Computed values

At the DFT (PBEsol) level, Ta₃IrNi₂ (P4/mmm) shows an average volume per atom of 14.5 Å³/atom.

Experimentally, unstrained SiC (51-layer polytype, R3m) has a volume of 10.34 Å³/atom (diffraction). At the DFT (PBEsol) level, 4H-SiC (P63mc) (+0.8% uniaxial strain along [11-20]) shows an average volume per atom of 10.4 Å³/atom.